| crystal | space group | case | functional | remark | top zone-centre optical mode [cm^-1] | measured |
|---|---|---|---|---|---|---|
| titanium diselenide | R3m | - | HSE06+D3(BJ) | without LO-TO splitting | 342 | - |
| BaSrSn₂Te₄ | P2/m | - | r²SCAN | without LO-TO splitting | 128 | - |
| Hg₂Cd₃SSe₄ | Imm2 | - | Stillinger-Weber (force field) | without LO-TO splitting | 355 | - |
| Cd₃ZnS₃Te | Pm | +0.5% isotropic strain within the (010) plane | HSE | without LO-TO splitting | 292 | - |
| Ga₇P₄As₂Sb | R3m | - | r²SCAN | without LO-TO splitting | 377 | - |
| SrNiSi | P4/nmm | - | HSE | without LO-TO splitting | 352 | - |
| TaZrMo₄ | F4̄3m | - | MACE-MPA-0 (machine-learned potential) | without LO-TO splitting | 235 | - |
| barium zirconate | I4/mcm | - | r2SCAN+D3(BJ)-ATM | without LO-TO splitting | 806 | BaZrO3 (cubic perovskite, Pm-3m): highest zone-centre phonon = 520 cm⁻¹ (ceramic, IR spectroscopy) |